{"compound": "lead manganese sulfide Pb₂MnS₃", "space_group": "C2/m", "system": "+0.8% (100) biaxial strain", "method": "GGA-PBEsol", "lattice parameter a [Å]": 6.773, "lattice parameter b [Å]": 3.957, "length of lattice vector c [Å]": 10.01, "density [g/cm3]": 7.001, "mean nearest-neighbor separation [Å]": 2.755, "d_min(S–first shell) [Å]": 2.601}
{"compound": "LaYO3", "space_group": "P3m1", "system": "at 20 GPa", "method": "GGA-PBEsol", "lattice parameter a [Å]": 3.699, "length of lattice vector c [Å]": 5.464, "density [g/cm3]": 7.075, "mean nearest-neighbor separation [Å]": 2.238, "d_min(La–first shell) [Å]": 2.259, "longest center-to-vertex distance in the La coordination polyhedron [Å]": 2.489}
{"compound": "Ta6PdNi6Ga16", "space_group": "Fm-3m", "method": "GGA-PBE", "lattice parameter a [Å]": 11.95}
{"compound": "15R-SiC", "space_group": "R3m", "system": "+1.2% (0001) biaxial strain", "method": "GGA-PBEsol", "lattice parameter a [Å]": 3.117, "length of lattice vector c [Å]": 37.70, "density [g/cm3]": 3.148, "mean nearest-neighbor separation [Å]": 1.894, "d_min(C–first shell) [Å]": 1.892, "longest center-to-vertex distance in the C coordination polyhedron [Å]": 1.905, "experimental value": "unstrained SiC (15R, R3m): a = 3.079 Å, density = 3.21 g/cm³"}
{"compound": "WO2F2", "space_group": "Pmc21", "system": "+1% biaxial strain in the (100) plane", "method": "rev-vdW-DF2", "lattice parameter a [Å]": 6.505, "lattice parameter b [Å]": 3.925, "length of lattice vector c [Å]": 7.780, "density [g/cm3]": 4.244, "mean nearest-neighbor separation [Å]": 1.818, "d_min(W–first shell) [Å]": 1.779}
{"compound": "europium palladium germanide Eu₄PdGe₁₂", "space_group": "I4/mmm", "method": "PBE+U", "lattice parameter a [Å]": 9.018, "length of lattice vector c [Å]": 8.874}
{"compound": "Pb₅SeTe₄", "space_group": "I4/mmm", "method": "r²SCAN", "lattice parameter a [Å]": 4.578, "length of lattice vector c [Å]": 32.30, "density [g/cm3]": 7.975, "mean nearest-neighbor separation [Å]": 3.187}
{"compound": "alpha-MnSO₄", "system": "under uniaxial strain of +1.6% in the [010] direction", "method": "GGA-PBE", "lattice parameter a [Å]": 5.305, "lattice parameter b [Å]": 8.308, "length of lattice vector c [Å]": 6.897, "density [g/cm3]": 3.299, "mean nearest-neighbor separation [Å]": 1.592, "d_min(S–first shell) [Å]": 1.473, "experimental value": "MnSO4 (Cmcm): a = 5.267, b = 8.046, c = 6.848 Å (diffraction, on the paper's own axes); unstrained MnSO4 (α, Cmcm): density = 3.46 g/cm³ (X-ray density, from lattice constants)"}
{"compound": "PtNi₃GeSi₃", "space_group": "Pm", "system": "under uniaxial strain of +3% in the [100] direction", "method": "GGA-PBEsol", "lattice parameter a [Å]": 5.389, "lattice parameter b [Å]": 3.381, "length of lattice vector c [Å]": 5.715, "density [g/cm3]": 8.420, "mean nearest-neighbor separation [Å]": 2.324, "d_min(Ni–first shell) [Å]": 2.244}
{"compound": "Au", "space_group": "I4/mmm", "method": "GGA-PBEsol", "lattice parameter a [Å]": 3.455, "length of lattice vector c [Å]": 2.874, "density [g/cm3]": 19.07, "mean nearest-neighbor separation [Å]": 2.834, "experimental value": "Au (fcc, Fm-3m): density = 19.32 g/cm³ (273 K)"}
{"compound": "Li₃Mn₁₄Ag intermetallic", "space_group": "Cm", "method": "GGA-PBE", "lattice parameter a [Å]": 11.65, "lattice parameter b [Å]": 8.692, "length of lattice vector c [Å]": 4.569, "conventional unit-cell parameter β [deg]": 98.30}
{"compound": "hafnium zirconium carbide HfZr₃C₄", "space_group": "Pm3̄m", "system": "under uniaxial strain of -2% in the [111] direction", "method": "r²SCAN", "lattice parameter a [Å]": 4.676, "density [g/cm3]": 8.129, "mean nearest-neighbor separation [Å]": 2.338, "d_min(Hf–first shell) [Å]": 2.338, "longest center-to-vertex distance in the Hf coordination polyhedron [Å]": 2.338, "avg. transverse strain εT [%]": 0.433}
{"compound": "magnesium zinc oxide MgZnO₂", "space_group": "Pmc2₁", "method": "GGA-PBEsol", "lattice parameter a [Å]": 3.273, "lattice parameter b [Å]": 5.613, "length of lattice vector c [Å]": 5.163, "density [g/cm3]": 4.261, "mean nearest-neighbor separation [Å]": 1.968}
{"compound": "Hg₅Sn intermetallic", "space_group": "R32", "system": "under uniaxial strain of +3% in the [0001] direction", "method": "GGA-PBE", "lattice parameter a [Å]": 5.817, "length of lattice vector c [Å]": 16.40, "density [g/cm3]": 11.62, "mean nearest-neighbor separation [Å]": 3.315, "d_min(Hg–first shell) [Å]": 3.309, "longest center-to-vertex distance in the Hg coordination polyhedron [Å]": 3.412}
{"compound": "TaVZr2Si4", "space_group": "Pmmm", "system": "at 2.5 GPa", "method": "GGA-PBEsol", "lattice parameter a [Å]": 3.632, "lattice parameter b [Å]": 4.504, "length of lattice vector c [Å]": 7.553, "density [g/cm3]": 7.077, "mean nearest-neighbor separation [Å]": 2.577, "avg. NN distance at the V site (4 neighbors) [Å]": 2.510}
{"compound": "scandium gallium aluminum nitride ScGaAl₂N₄", "space_group": "Cm", "system": "at 7.5 GPa", "method": "GGA-PBE", "lattice parameter a [Å]": 11.69, "lattice parameter b [Å]": 3.202, "length of lattice vector c [Å]": 5.547, "density [g/cm3]": 4.084, "mean nearest-neighbor separation [Å]": 1.910, "d_min(Al–first shell) [Å]": 1.865}
{"compound": "calcium titanium tin oxide Ca₂TiSnO₆", "space_group": "Pmm2", "method": "GGA-PBEsol", "lattice parameter a [Å]": 3.919, "lattice parameter b [Å]": 7.800, "length of lattice vector c [Å]": 4.102, "density [g/cm3]": 4.538, "mean nearest-neighbor separation [Å]": 2.012}
{"compound": "barium titanium lead oxide Ba₂TiPbO₆", "space_group": "P4/mmm", "method": "GGA-PBE", "lattice parameter a [Å]": 4.194, "length of lattice vector c [Å]": 8.339, "density [g/cm3]": 7.082, "mean nearest-neighbor separation [Å]": 2.200, "d_min(Ti–first shell) [Å]": 1.923, "longest center-to-vertex distance in the Ti coordination polyhedron [Å]": 2.097}
{"compound": "rubidium chromium fluoride RbCr₄F₁₃", "space_group": "I4̄", "method": "PBE+U", "lattice parameter a [Å]": 7.779, "length of lattice vector c [Å]": 8.707}
{"compound": "Pb₃STe₂", "space_group": "I4/mmm", "method": "GGA-PBEsol", "lattice parameter a [Å]": 4.452, "length of lattice vector c [Å]": 18.75, "density [g/cm3]": 8.121, "mean nearest-neighbor separation [Å]": 3.036}
{"compound": "GeSi₃C₃Sn", "space_group": "P3m1", "method": "rev-vdW-DF2", "lattice parameter a [Å]": 3.092, "length of lattice vector c [Å]": 13.76, "density [g/cm3]": 4.540, "mean nearest-neighbor separation [Å]": 2.010, "d_min(Ge–first shell) [Å]": 2.498, "longest center-to-vertex distance in the Ge coordination polyhedron [Å]": 2.498}
{"compound": "HfTiO4", "space_group": "I-4m2", "system": "+3% uniaxial strain along [001]", "method": "GGA-PBEsol", "lattice parameter a [Å]": 3.842, "length of lattice vector c [Å]": 10.33, "density [g/cm3]": 6.326, "mean nearest-neighbor separation [Å]": 1.983, "d_min(Ti–first shell) [Å]": 1.967, "longest center-to-vertex distance in the Ti coordination polyhedron [Å]": 1.994, "experimental value": "unstrained HfTiO4 (Pbcn): density = 7.21 g/cm³"}
{"compound": "tungsten molybdenum selenide W₃MoSe₈", "space_group": "Imm2", "system": "-1% (001) biaxial strain", "method": "PBE+D3(BJ)", "lattice parameter a [Å]": 3.248, "lattice parameter b [Å]": 25.28, "length of lattice vector c [Å]": 5.697, "density [g/cm3]": 9.081, "mean nearest-neighbor separation [Å]": 2.528, "d_min(Se–first shell) [Å]": 2.523}
{"compound": "FeB-type TiSi", "space_group": "Pnma", "method": "GGA-PBEsol", "lattice parameter a [Å]": 6.452, "lattice parameter b [Å]": 3.622, "length of lattice vector c [Å]": 4.964, "density [g/cm3]": 4.349, "mean nearest-neighbor separation [Å]": 2.468, "d_min(Si–first shell) [Å]": 2.391, "experimental value": "a = 6.55, b = 3.64, c = 4.99 Å (published cell of synthetic TiSi, on the paper's own axes), density = 4.34 g/cm³ (orthorhombic, printed as specific gravity)"}